First-principles data

crystal	symmetry	system	functional	calculated band gap [eV]	lab value
3C-GaP	-	-	HSE06 hybrid DFT	2.30	band gap = 2.26 eV (300 K)
alpha-GeTe	#160	under biaxial strain of +2% in the (0001) plane	HSE03	0.55	unstrained GeTe (distorted rock salt, R3m): band gap = 0.6 eV
TiWTe8	P422	-	revPBE	0.00	-
SnSi3C4	P3m1	+2.25% biaxial strain in the (0001) plane, other dimensions held	GFN1-xTB (tight binding)	1.97	-
CuPt-ordered InGaAs2	R3m	-	HSEsol	0.39	Ga0.5In0.5As (alloy): band gap = 0.8 eV (polycrystal, 100 K, direct, n = 5e16 to 2.5e18 cm-3, photoconductivity)
GeSi3O8	#10	under biaxial strain of -1% in the (010) plane	HSE03	5.82	-
Au2GaAl3	#47	at 3 GPa	WC	0.00	-
In4AsN3	P-43m	-	SCAN	0.00	-
Mo2S2SeTe	#156	under biaxial strain of -1.5% in the (0001) plane	PBE+D3(BJ)	0.48	-
CoNiB2	#38	-	DFT-LDA	0.00	-
Hf2ZrNbO8	#38	under biaxial strain of +1% in the (010) plane	LAK	0.00	-
Al3PAsSb	#156	[11-20] axis strained uniaxially by +1%	PBE0	1.83	-
RbBrF6	#148	-	DFT (PBE)	4.04	-
AgCuSn2	#164	-	WC	0.00	-
B3N2As	#156	same cell size and shape as B3N2P	DFT (PBEsol)	0.00	-
double perovskite Ba2ScNbO6	#225	+1.6% (001) biaxial strain, out-of-plane dimension fixed	HSE06 hybrid DFT	4.13	-